{"compound": "zincblende MgSe", "space_group": "F-43m", "method": "HSE", "computed band gap [eV]": 3.65, "experiment": "band gap 4.05 eV (zinc blende, 300 K)"}
{"compound": "CsRb2As", "space_group": "Fm-3m", "method": "PBEsol+D3", "energy of formation [eV per atom]": -0.49}
{"compound": "In3Te2S2", "space_group": "C2/m", "method": "PET-OMat-S (machine-learned potential)", "shear modulus (Hill average) [GPa]": 17.83, "Young's modulus (Hill average) [GPa]": 45.80, "highest zone-centre vibration of the computed cell [cm⁻¹]": 206.2, "Poisson's ratio (Hill average)": 0.284, "longitudinal speed of sound in a polycrystal [km/s]": 3.218, "transverse speed of sound in a polycrystal [km/s]": 1.766}
{"compound": "YCr2Ga2C", "space_group": "P4/mmm", "method": "PBEsol+DMFT", "computed band gap [eV]": 0.00}
{"compound": "CaHfGeO5", "space_group": "C2/c", "system": "+1% biaxial strain in the (001) plane", "method": "HSE", "computed band gap [eV]": 5.61}
{"compound": "Sr4As2BrI", "space_group": "R-3m", "method": "LAK", "remark": "doubtful: it includes the strain energy of another functional's geometry", "energy of formation [eV per atom]": -1.76}
{"compound": "Y4As3Sb", "space_group": "Cmmm", "method": "PET-OMat-S (machine-learned potential)", "shear modulus (Hill average) [GPa]": 43.52, "Young's modulus (Hill average) [GPa]": 108.0, "Poisson's ratio (Hill average)": 0.241, "longitudinal speed of sound in a polycrystal [km/s]": 4.774, "transverse speed of sound in a polycrystal [km/s]": 2.788, "elastic Debye temperature [K]": 310.6}
{"compound": "Cs6OPo2", "space_group": "P-3m1", "method": "r2SCAN+D3(BJ)", "remark": "without LO-TO splitting", "top optical phonon [cm⁻¹]": 218}
{"compound": "Ti4N3O", "space_group": "Cmmm", "system": "on the lattice of Zr4N3O", "method": "GGA-PBEsol", "density of states within about 0.2 eV of the Fermi level [states/eV per atom]": 0.488}
{"compound": "CrReNi8", "space_group": "P4/m", "method": "LDA", "density of states within about 0.2 eV of the Fermi level [states/eV per atom]": 0.999}
{"compound": "β-PtO2", "method": "GGA-PBEsol", "remark": "without LO-TO splitting", "top optical phonon [cm⁻¹]": 704, "experiment": "PtO2 (α, P-3m1): highest zone-centre phonon 560 cm⁻¹ (Eg, highest of Raman-active modes only, Raman scattering)"}
{"compound": "FrGaTe2", "space_group": "P6_3/mmc", "method": "HSE", "volume [Å³ per atom]": 35.0}
{"compound": "Ni5SiAs", "space_group": "P4/mmm", "method": "HSE03", "volume [Å³ per atom]": 11.5}
{"compound": "Pb3Sn2SeTe4", "space_group": "R-3m", "system": "+0.8% biaxial strain in the (11-20) plane", "method": "GGA-PBEsol", "lowest optical phonon at the zone centre (negative if imaginary) [cm⁻¹]": 23.47}
{"compound": "Sc4GaAlN6", "space_group": "Amm2", "system": "on the lattice of Sc4InAlN6", "method": "DSH", "computed smallest direct gap [eV]": 1.984}
{"compound": "TaNbGa2", "space_group": "Pm", "method": "r2SCAN+SOC", "volume [Å³ per atom]": 16.3}
{"compound": "CaMg5P4", "space_group": "P-3m1", "system": "+0.8% biaxial strain in the (0001) plane", "method": "HSE", "computed band gap [eV]": 1.87}
{"compound": "Al2GeSe", "space_group": "I-42d", "method": "EV93", "mean electronic relative permittivity": 9.577, "long-wavelength refractive index (mean over directions)": 3.095}
{"compound": "BaSr2ZrAl2O9", "space_group": "P-3m1", "system": "+1% biaxial strain in the (0001) plane, other dimensions held", "method": "LDA", "density of states within about 0.4 eV of the Fermi level [states/eV per atom]": 0.637}
{"compound": "Al3AsSb2", "space_group": "Pmm2", "method": "HSEsol", "volume [Å³ per atom]": 26.6}
{"compound": "H2SO4", "space_group": "C2/c", "method": "LDA", "volume [Å³ per atom]": 9.7, "experiment": "volume 11.15 Å³/atom (diffraction)"}
{"compound": "Sr2Ag", "space_group": "Pnnm", "method": "GGA-PBEsol", "density of states within about 0.2 eV of the Fermi level [states/eV per atom]": 0.683}
{"compound": "Ge-IV", "method": "r²SCAN", "volume [Å³ per atom]": 21.1, "experiment": "Ge (Fd-3m): volume 22.63 Å³/atom (298 K, diffraction)"}
{"compound": "CaZnO2", "space_group": "P-4m2", "method": "RPA@r2SCAN", "energy of formation [eV per atom]": -2.31}